Simulation summary

face-centered cubic titanium, +0.8% [110] uniaxial strain by spline MEAM (force field) → volume 17.9 Å³/atom [experimental value: unstrained Ti (P63/mmc): volume 17.66 Å³/atom (diffraction)]
yttrium orthoaluminate (YAlO3) (space group R-3c, No. 167) by PBE → volume 10.3 Å³/atom [experimental value: YAlO3 (P63/mmc): volume 12.34 Å³/atom (diffraction)]
CuLiO2 (space group C2/m, No. 12) by PBEsol → volume 9.3 Å³/atom
orthorhombic VCaO3 by PBE+U → volume 11.2 Å³/atom
In2GaLaO6 (space group R3, No. 146) by r2SCAN+rVV10 → volume 12.5 Å³/atom
Mn3Co2Ni (space group P-3m1) by LDA → volume 10.9 Å³/atom
AlMn3Ir4 (space group Im-3m, No. 229) by r2SCAN → volume 13.8 Å³/atom
Zn2GeSiN4 (space group Pc, No. 7), biaxial ε_∥ = +0.75%, (001) plane by PBEsol → volume 10.9 Å³/atom
In5P4As (space group I-4), at 2 GPa by PBE → volume 26.0 Å³/atom
AlAg (space group Cmmm, No. 65) by CHGNet 0.3.0 (machine-learned potential) → volume 17.1 Å³/atom [experimental value: AlAg (R-3m): volume 17.18 Å³/atom (diffraction)]
B2 RuV (space group Pm-3m, No. 221), biaxial ε_∥ = +2%, (001) plane by LDA → volume 13.0 Å³/atom [experimental value: unstrained RuV (Pm-3m): volume 13.50 Å³/atom (diffraction)]
GaAlPSb (space group P3m1), +3% biaxial strain in the (0001) plane by PBE+D3(BJ) → volume 25.7 Å³/atom
PdLi (space group P-6m2, No. 187) by PBE+D2 → volume 13.3 Å³/atom [experimental value: volume 13.76 Å³/atom (diffraction)]
MnMo (space group R-3m, No. 166) by PBE (remark: not the ground state) → volume 14.0 Å³/atom
ordered InP0.5As0.5 (space group P-4m2, No. 115) by r2SCAN → volume 27.1 Å³/atom
NbWS4 (space group P-6m2, No. 187) by PBE+D3(BJ) → volume 18.0 Å³/atom
FeCoB (space group Ima2, No. 46) by PBEsol → volume 8.5 Å³/atom
rocksalt holmium bismuthide by r2SCAN (remark: not the ground state) → volume 31.7 Å³/atom [experimental value: volume 30.20 Å³/atom (diffraction)]
NbLiSe3 (space group R-3c, No. 167) by r2SCAN → volume 22.6 Å³/atom
cubic perovskite CsCdF3 (space group Pm-3m), +1% biaxial strain in the (001) plane by SevenNet-0 (machine-learned potential) → volume 19.3 Å³/atom
purple plague (AuAl2) (space group Fm-3m, No. 225) by PET-OMat-S (machine-learned potential) → volume 18.4 Å³/atom [experimental value: volume 18.00 Å³/atom (diffraction)]
rhombohedral AgBiSe2 (space group R-3m) by revPBE+D3(BJ) → volume 23.7 Å³/atom [experimental value: volume 24.77 Å³/atom (diffraction)]
Ni3PtCo3Fe (space group Pmm2, No. 25), +2.4% [010] uniaxial strain by PBEsol → volume 11.4 Å³/atom
WFe7 (space group Im-3m, No. 229) by PBEsol → volume 11.5 Å³/atom